1. ZnSi3P2 (space group I-4m2): LAK magnetic moment per atom 0.0 μB/atom
2. PtHfIrO6 (platinum hafnium iridium oxide) (space group Pmn21): r2SCAN (remark: the magnetic order is undecided) magnetic moment per atom 0.0 μB/atom
3. La3V4Fe3 intermetallic (space group P4/nmm): r2SCAN (remark: the magnetic order is undecided) magnetic moment per atom 0.1 μB/atom
4. Cu2ZnO4 (copper zinc oxide) (space group I41/a): r2SCAN magnetic moment per atom 0.0 μB/atom
5. Mn2ZnGa intermetallic (space group P4/mmm): r2SCAN magnetic moment per atom 0.0 μB/atom
6. ScSb3S6 (space group P21/m): r2SCAN magnetic moment per atom 0.0 μB/atom
7. Y2Cu2O5 (space group I41/amd): HSE06 magnetic moment per atom 0.0 μB/atom
8. Y2Cr2S5 (space group Pnma): r2SCAN+rVV10 magnetic moment per atom 0.0 μB/atom
9. Fe4Rh3Pd intermetallic (space group P4/mmm): r2SCAN (remark: the magnetic order is undecided) magnetic moment per atom 2.1 μB/atom
10. AlCrO4F (space group P4122): r2SCAN+rVV10 magnetic moment per atom 0.0 μB/atom
11. MnCrO4 (manganese chromium oxide) (space group Cmmm): r2SCAN+U magnetic moment per atom 0.8 μB/atom; vs experiment: Mn0.5Cr0.5O2 (alloy, orthorhombically distorted rutile, CaCl2 type, Pnnm): saturation moment per atom 0.107 μB
12. Sc3BBi (space group Pm-3m): r2SCAN magnetic moment per atom 0.0 μB/atom
13. Fe5Co2Al7 intermetallic (space group C2/m): r2SCAN magnetic moment per atom 0.0 μB/atom
14. Hg3IrO6 (mercury iridium oxide) (space group C2/c): r2SCAN magnetic moment per atom 0.0 μB/atom
15. SrRu2Te5 (strontium ruthenium telluride) (space group Pmn21): r2SCAN magnetic moment per atom 0.0 μB/atom
16. CeMnNi4 (space group F-43m): r2SCAN magnetic moment per atom 0.8 μB/atom; vs experiment: net moment 0.823 μB/atom (at 2 K, by magnetisation measurements)
17. YPtAs (yttrium platinum arsenide) (space group P63/mmc): r2SCAN magnetic moment per atom 0.0 μB/atom
18. V2WO7 (vanadium tungsten oxide) (space group Cm): r2SCAN+U+rVV10 magnetic moment per atom 0.0 μB/atom
19. Be3N2 (beryllium nitride) (space group Ia-3d): r2SCAN magnetic moment per atom 0.0 μB/atom
20. Li2Mn(SO4)2 (space group P21/c): HSE06 magnetic moment per atom 0.0 μB/atom
21. Sr2NbO4 (space group I4/mmm): r2SCAN magnetic moment per atom 0.0 μB/atom
22. AgInZrTe4 (silver indium zirconium telluride) (space group C2): r2SCAN+rVV10 magnetic moment per atom 0.0 μB/atom
23. Th2C3 (thorium carbide) (space group I-43d): r2SCAN magnetic moment per atom 0.0 μB/atom
24. RbK2LiGe2Si2 (space group Pmmn): r2SCAN magnetic moment per atom 0.0 μB/atom